{"formula": "C12H12S4", "sg": "P21/c", "case": "at 1 GPa", "xc": "rVV10", "remark": "without LO-TO splitting", "ω_max(Γ) [cm⁻¹]": 3034}
{"formula": "HfFeRhAl", "sg": "F-43m, cubic", "xc": "MACE-MPA-0 (machine-learned potential)", "remark": "without LO-TO splitting", "ω_max(Γ) [cm⁻¹]": 285}
{"formula": "Mn2PbAl", "sg": "P4/mmm, tetragonal", "xc": "DFT (PBEsol)", "remark": "without LO-TO splitting", "ω_max(Γ) [cm⁻¹]": 309}
{"formula": "In3GaTeSe3", "sg": "R3m, rhombohedral", "xc": "PET-OMat-S+D3(BJ) (machine-learned potential)", "remark": "without LO-TO splitting", "ω_max(Γ) [cm⁻¹]": 244}
{"formula": "marcasite FeTe2", "xc": "DFT (PBEsol)", "remark": "without LO-TO splitting", "ω_max(Γ) [cm⁻¹]": 280}
{"formula": "HfTi2Si3", "sg": "P-1, triclinic", "xc": "PET-OMat-S (machine-learned potential)", "remark": "without LO-TO splitting", "ω_max(Γ) [cm⁻¹]": 457}
{"formula": "Cu6In2BiSb", "sg": "P-6m2, hexagonal", "xc": "MACE-MPA-0 (machine-learned potential)", "remark": "without LO-TO splitting", "ω_max(Γ) [cm⁻¹]": 192}
{"formula": "C10H4N2S2", "sg": "P-1, triclinic", "case": "at 4 GPa", "xc": "rVV10", "remark": "without LO-TO splitting", "ω_max(Γ) [cm⁻¹]": 3169}
{"formula": "BaPbNCl", "sg": "Pmm2, orthorhombic", "xc": "rVV10", "remark": "without LO-TO splitting", "ω_max(Γ) [cm⁻¹]": 325}
{"formula": "Ba2Cu3O5", "sg": "Immm, orthorhombic", "xc": "SevenNet-0 (machine-learned potential)", "remark": "without LO-TO splitting", "ω_max(Γ) [cm⁻¹]": 483}
{"formula": "delafossite CuInO2", "case": "-1% uniaxial strain along [1-100]", "xc": "DFT-LDA", "remark": "without LO-TO splitting", "ω_max(Γ) [cm⁻¹]": 676, "observed": "unstrained CuInO2 (3-layer polytype, R-3m): highest zone-centre phonon = 678 cm⁻¹ (powder, Raman)"}
{"formula": "Pb2HfNbO6", "sg": "P4/mmm, tetragonal", "xc": "MACE-MPA-0 (machine-learned potential)", "remark": "without LO-TO splitting", "ω_max(Γ) [cm⁻¹]": 628}